rhombohedral Hf3SnSe8 in R-3m; HSE06+D3(BJ) (remark: doubtful: it includes the strain energy of another functional's geometry); energy of formation -1.20 eV per atom
rhombohedral LiSmSe2 in R-3m; PET-OMat-S (machine-learned potential); energy of formation -1.68 eV per atom
In2SbAs in P-4m2; SevenNet-l3i5+D3(BJ) (machine-learned potential); energy of formation -0.09 eV per atom
monoclinic HfTaMo2O8 in C2/m; DFT-PBEsol; energy of formation -2.49 eV per atom
orthorhombic V5Re6Si in Cmmm; BEEF-vdW (remark: doubtful: it includes the strain energy of another functional's geometry); energy of formation -0.34 eV per atom
tetragonal Ti4CoAg3 in P4/mmm; hybrid DFT (HSE06); energy of formation -0.04 eV per atom
Sc2TiBiO6 in R3; DFT (r2SCAN); energy of formation -3.00 eV per atom
tetragonal In8As7Sb in I-42m; MACE-MPA-0 (machine-learned potential); energy of formation -0.22 eV per atom
trigonal CoNi2Sn3 in P-3m1; hybrid DFT (HSE06) (remark: doubtful: it relaxed to a cell whose proportions differ from the given one's by over 8%); energy of formation 0.12 eV per atom
orthorhombic PbCd2STe2 in Imm2; PET-OMat-S (machine-learned potential); energy of formation -0.41 eV per atom
rhombohedral Au6Al in R-3; DFT-PBEsol; energy of formation -0.10 eV per atom
BeCd5Te6 in P3m1; PET-OMat-S (machine-learned potential); energy of formation -0.39 eV per atom
monoclinic Pb2Cd4Se3Te3 in Cm; optB88-vdW (remark: doubtful: it includes the strain energy of another functional's geometry); energy of formation -0.38 eV per atom
rhombohedral AuGaSe2 in R-3m; hybrid DFT (HSE06); energy of formation -0.37 eV per atom
rhombohedral MgCd6S7 in R3m; TM (remark: doubtful: it includes the strain energy of another functional's geometry); energy of formation -0.73 eV per atom
orthorhombic HfBi2Sb in Cmc21; DFT (LDA) (remark: doubtful: it includes the strain energy of another functional's geometry); energy of formation -0.18 eV per atom
monoclinic C8H7NO2 in P21; HSE06+D3(BJ) (remark: doubtful: it includes the strain energy of another functional's geometry); energy of formation -0.24 eV per atom
hexagonal Ba4Pt2AuZn in P-6m2; SevenNet-0 (machine-learned potential); energy of formation -0.74 eV per atom
orthorhombic CuBiO2 in Pma2; SevenNet-0 (machine-learned potential); energy of formation -0.78 eV per atom
tetragonal Mn4Pt2Pd2CoNi3 in I4mm; DFT (r2SCAN) (remark: doubtful: it includes the strain energy of another functional's geometry); energy of formation -0.23 eV per atom
trigonal Lu3IrCo2 in P-3m1; GAM (remark: doubtful: it includes the strain energy of another functional's geometry); energy of formation -0.14 eV per atom
trigonal Au3Ga2 in P-3m1; DFT (r2SCAN); energy of formation -0.15 eV per atom
monoclinic silicon diselenide (SiSe2) in P21/c; r²SCAN+D3(BJ); energy of formation -0.50 eV per atom [observed: SiSe2 (Ibam): formation enthalpy = -180 kJ/mol, or -0.61 eV/atom (298 K, thermochemical tables)]
cubic cesium hexafluoroiridate(IV) (Cs2IrF6) in Fm-3m; SevenNet-0 (machine-learned potential); energy of formation -2.21 eV per atom